First-principles data

Within hybrid DFT (HSE06), thortveitite-type scandium pyrogermanate is found to have a volume of 12.4 Å³/atom.

spinel zinc thioaluminate was studied in DFT (r2SCAN), where its density equals 3.27 g/cm³, its energy above competing phases equals -27 meV/atom and its cohesive energy equals 4.13 eV/atom. In the lab, ZnAl2S4 (Fd-3m) shows a density of 3.3 g/cm³ (spinel, experimental density).

SnAc$_5$Te$_4$ in No. 87 was studied in DFT (r2SCAN), where its shear modulus equals 25 GPa and its Young's modulus equals 65 GPa.

Within DFT (r2SCAN), an isolated Cu solute atom in A15 niobium-germanium is found to have a heat of solution of Cu of 0.33 eV, a heat of solution of Cu at saturation of 0.36 eV, a change of volume by one atom of Cu of -1.3 Å³ and an excess of the heat at saturation over that from the element of 0.03 eV.

Sn$_{15}$Zn$_{16}$RuAs$_{24}$N$_8$ in No. 1 was studied in DFT (r2SCAN), where its formation energy equals -0.11 eV/atom.

Within DFT (r2SCAN), ordered In$_{0.5}$Ga$_{0.5}$As$_{0.5}$P$_{0.5}$ in No. 160 is found to have a formation energy of -0.37 eV/atom.

Within DFT (r2SCAN), indium oxyhydroxide in No. 31 is found to have a theoretical band gap of 2.55 eV. As measured, it has an optical gap of 3.7 eV (at an unstated temperature, by diffuse reflectance, on a powder).

GaSe in I4/mcm was studied in r2SCAN+rVV10, where its magnetic moment equals 0.00 μB/atom.

Within DFT (r2SCAN), V$_3$ZrC in No. 62 is found to have a density of 6.54 g/cm³, an energy above competing phases of 100 meV/atom, a cohesive energy of 5.78 eV/atom and a states at Fermi level of 0.85 per eV per atom.

Within DFT (r2SCAN), the (110) face of GaAuZn$_2$O$_4$ in No. 121 (remark: perhaps lowered by a distortion) is found to have a surface energy of 0.76 J/m2.

Within DFT (r2SCAN), PtSr$_4$ in No. 64 is found to have a volume of 46.0 Å³/atom.

A neutral vacancy on the O sublattice in scheelite-type scandium vanadate in No. 88 was studied in DFT (r2SCAN), where its change of the net moment by a vacancy equals 2 μB.

BiPt$_2$Er$_5$ in No. 140 was studied in r2SCAN+rVV10 (remark: 4f moments left out), where its magnetic moment equals 0.00 μB/atom.

Within r2SCAN+rVV10, Ag$_4$TeSe$_2$ in No. 1 is found to have a magnetic moment of 0.00 μB/atom.

PtCaSb in No. 62 was studied in DFT (r2SCAN), where its density equals 8.85 g/cm³, its energy above competing phases equals -77 meV/atom, its cohesive energy equals 4.52 eV/atom and its states at Fermi level equals 0.42 per eV per atom.

Within DFT (r2SCAN), the (210) surface of orthorhombic ZnSnN2 in Pna21 is found to have a surface energy of 1.68 J/m2.